ordered Cs0.5Rb1.5Se (space group P-4m2, #115); GGA-PBEsol; V/N 43 Å³/atom
Al2InIr3 (space group P4/mmm, #123); HSE12s; mean density of states in a window of roughly ±0.2 eV centred on E_F 0.209 states/eV per atom
DyCsS2 (space group P63/mmc, #194); GGA-PBEsol; mass per unit volume 5.362 g/cm³; average distance from each atom to its closest neighbor 2.911 Å; lattice constant a 4.034 Å; lattice constant c 15.80 Å; mean distance d_avg of the 6 nearest atoms from the Dy site 2.742 Å; vs observed: a = 4.059 Å
ZnNiPtTi (space group I-4m2, #119); MACE-MPA-0 (machine-learned potential); V/N 14 Å³/atom